Simulation summary

chi-phase Ti$_5$Re$_{24}$, non-spin-polarized / r²SCAN / volume per atom 15.2 Å³/atom; vs measured: Ti5Re24 (I-43m): volume = 15.28 Å³/atom (diffraction)
hexagonal Ti$_2$SnN (space group P6$_3$/mmc) / r²SCAN / volume per atom 14.5 Å³/atom